Calculated properties

formula  space group  system  functional  remark  result  experiment
YbH2(110) surface  Pnma, orthorhombic  t_film = 8.9 Å  GGA-PBEsol  -  surface energy 0.99 J/m2  -
NbOBrI  C2, monoclinic  freestanding sheet, 1 monolayer  PBE+D3(BJ)  -  enthalpy of formation -1.56 eV per atom  -
ordered Sc0.5Al0.5N(11-20) surface  R-3m, rhombohedral  t_film = 9.1 Å  rev-vdW-DF2  -  calculated energy gap 0.91 eV  -
TiNiSi2  Pmm2  Zn substituting for Si (site 1 of 2), 1 in 16  PET-MAD-S 1.6 (machine-learned potential)  -  substitutional energy 0.15 eV  -
L12 AuAg3  Pm-3m  Zn substituting for Au, 1 in 8  GGA-PBEsol  -  substitutional energy 0.04 eV  -
ordered Hg0.8Zn0.2Te(11-20) surface  R3m, rhombohedral  t_film = 9.1 Å  r²SCAN  -  mean nearest-neighbour (NN) spacing 2.726 Å; extent of the slab's atomic coordinates along the surface normal 7.626 Å; minimum interatomic distance 2.599 Å  -
HfTa2NbN4  P-6m2  Zr substituting for Hf, 1 in 4  PET-OMAD-S (machine-learned potential)  -  substitutional energy -0.17 eV  -
MnP-type PtSi  -  -  GGA-PBEsol  -  electronic DOS in a window of about ±0.4 eV centered on the Fermi energy 0.262 states/eV per atom  -
In2AlP2As  P3m1, trigonal  phosphorus-site selenium (Se_P) (next to 3 Al and 1 In), 1 in every 8 substituted  PBE+D3(BJ)  doubtful: it includes the strain energy of another functional's geometry  substitutional energy 0.34 eV  -
Cd2Mn3Te5(11-20) surface  R3m, rhombohedral  t_film = 6.8 Å  GGA-PBEsol  not the ground state  work function 4.76 eV  -
ordered AlP0.8As0.2  I-4, tetragonal  -  GGA-PBE  -  enthalpy of formation -0.60 eV per atom  -
alpha-GeS  -  -  LDA  -  calculated direct band gap 1.058 eV  smallest direct gap = 1.6 eV (single crystal, room-temperature absorption)
hcp Cd  P63/mmc  (0001) surface, 13.2 Å film  LDA  doubtful: the k-mesh, or the interpolation on it, may be too coarse  work function 4.07 eV  Cd (P63/mmc): work function = 4.08 eV
SiO2  -  thin (100)-oriented layer, thickness ~8 Å, Se replacing the outermost O atoms  GGA-PBE  -  work function 3.65 eV  -
ZnSnO3  C2/m  (001) surface, 11.8 Å film  rigid-ion Morse (force field)  -  surface energy 1.06 J/m2  -
delafossite CuInO2  R-3m, rhombohedral  neutral indium-on-copper antisite defect (In_Cu), 28-atom supercell, referenced to the pure elements  r²SCAN  -  E_form 0.28 eV  -
CdMgBr2I2  Pmm2, orthorhombic  iodine-site selenium (Se_I) (next to 2 Cd), 1 in every 8 substituted  GGA-PBE  doubtful: it includes the strain energy of another functional's geometry  substitutional energy 1.57 eV  -
TiWRuCu(110) surface  P4mm, tetragonal  t_film = 6.6 Å  AM05  -  work function 4.52 eV  -
CaCu5  P6/mmm, hexagonal  neutral copper self-interstitial (Cu_i), 36-atom simulation cell  GGA-PBE  -  max. displacement of host atoms 0.586 Å  -
In2GaAs3  Cm, monoclinic  neutral arsenic-on-gallium antisite defect (As_Ga), biaxial ε_∥ = -1% on (001), 30 atoms/cell  PBE0  -  calculated widest band gap in the vicinity of the Fermi level 1.771 eV; calculated E_gap (HOMO-LUMO) 1.771 eV  -
Al2NP(11-20) surface  P3m1, trigonal  t_film = 3.5 Å  GGA-PBE  -  mean nearest-neighbour (NN) spacing 1.919 Å; extent of the slab's atomic coordinates along the surface normal 2.778 Å; minimum interatomic distance 1.787 Å  -
CdHg2Zn2Te5(010) surface  Cm, monoclinic  t_film = 8.8 Å  LDA  -  mean nearest-neighbour (NN) spacing 2.635 Å; extent of the slab's atomic coordinates along the surface normal 7.301 Å; minimum interatomic distance 2.544 Å  -
ordered Zr0.2Ti0.8N  Immm, orthorhombic  -  r²SCAN  -  atomic volume 10.1 Å³ per atom  -
W2MoSi6(001) surface  C222, orthorhombic  t_film = 6.6 Å  r²SCAN  doubtful: it includes the strain energy of another functional's geometry  surface energy 2.21 J/m2  -
VNiSi(110) surface  F-43m, cubic  t_film = 3.8 Å  GGA-PBE  -  calculated energy gap 0.00 eV  -
CdGeN2  P3m1  C substituting for N (next to 1 Ge), 25% C  SCAN  -  electronic DOS in a window of about ±0.4 eV centered on the Fermi energy 0.206 states/eV per atom  -
CSi3(11-20) surface  P3m1, trigonal  t_film = 6.8 Å  MACE-MPA-0 (machine-learned potential)  -  surface energy 0.91 J/m2  -
ordered Mg2Si0.5Ge0.5  P4/mmm, tetragonal  neutral vacancy on the germanium sublattice (V_Ge), 24-atom supercell, referenced to the pure elements  GGA-PBE  -  E_form 2.29 eV  -
CuAu-I ordered InGaAs2  P-4m2  Si substituting for Ga, 1 in 8  vdW-DF  -  calculated E_gap (HOMO-LUMO) 0.000 eV  -
ordered SnS1.75Se0.25  R3m, rhombohedral  tin-site antimony (Sb_Sn) (next to 6 S), 1 in every 8 substituted  GGA-PBEsol  doubtful: it includes the strain energy of another functional's geometry  substitutional energy 1.03 eV  -
NaFeAs  -  thin (100)-oriented layer, ~14 Å thick, indexed on the ordered crystal's axes, outermost As replaced by Pb  r2SCAN+rVV10  doubtful: the cells may be in different spin or electronic states, so their differences needn't come from the stated change  electronic DOS in a window of about ±0.2 eV centered on the Fermi energy 0.415 states/eV per atom; spin polarisation in the vicinity of the Fermi level -3.55 %; max. atomic spin moment m_s 2.968 Bohr magnetons  -
ordered In0.2Ga0.8P  Cm, monoclinic  -  HSE06@PBE  -  calculated direct band gap 2.263 eV  -